{"formula": "Nb₆AlSb", "sg": "Pm3̄", "case": "under uniaxial strain of +1.5% in the [111] direction", "xc": "PBE", "computed VBM–CBM gap [eV]": 0.00}
{"formula": "MgZn7S8", "sg": "P3m1", "xc": "PBEsol+D3", "computed VBM–CBM gap [eV]": 2.04}
{"formula": "Ni3Pd", "sg": "P-3m1", "xc": "PBE", "computed VBM–CBM gap [eV]": 0.00}
{"formula": "InGaTe₂", "case": "2D sheet", "xc": "PBEsol", "computed VBM–CBM gap [eV]": 1.40}
{"formula": "Ga₄InN₅", "sg": "R3̄m", "case": "+1% equibiaxial strain in (0001), other strain components zero", "xc": "HSEsol", "computed VBM–CBM gap [eV]": 1.46, "experiment": "In0.20Ga0.80N (alloy, P63mc): band gap 2.4 eV (film, 298 K, n-type, corrected for Fermi energy using interpolated electron mass, resonant Raman scattering)"}
{"formula": "matlockite-type BaFCl", "sg": "P4/nmm", "xc": "optB88-vdW", "computed VBM–CBM gap [eV]": 5.43}
{"formula": "ZrMo2N3", "sg": "P6322", "xc": "RPBE", "computed VBM–CBM gap [eV]": 0.00}
{"formula": "InAl2Sb3", "sg": "P3m1", "case": "-0.5% uniaxial strain along [0001]", "xc": "GW (G₀W₀@PBE)", "remark": "doubtful: the step to a band edge, which was taken from another method's bands, may not hold here", "computed VBM–CBM gap [eV]": 1.24}
{"formula": "Li₂N₂S₃O₃", "sg": "C2", "xc": "r2SCAN", "computed VBM–CBM gap [eV]": 0.81}
{"formula": "MoWS₄", "sg": "P6̄m2", "case": "(0001) plane strained biaxially by +1.6%", "xc": "GW (G₀W₀@PBE)", "computed VBM–CBM gap [eV]": 1.19, "experiment": "unstrained MoWS4 (alloy, P63/mmc): band gap 1.4 eV (photoluminescence at ambient conditions)"}
{"formula": "Mg₂PdZn", "sg": "P4/mmm", "case": "uniaxial strain ∥ [110]: -3%, transverse dimensions constant", "xc": "PBE", "computed VBM–CBM gap [eV]": 0.00}
{"formula": "PtNi3Si4", "sg": "Cmc21", "case": "+1.6% uniaxial strain along [010]", "xc": "WC", "computed VBM–CBM gap [eV]": 0.00}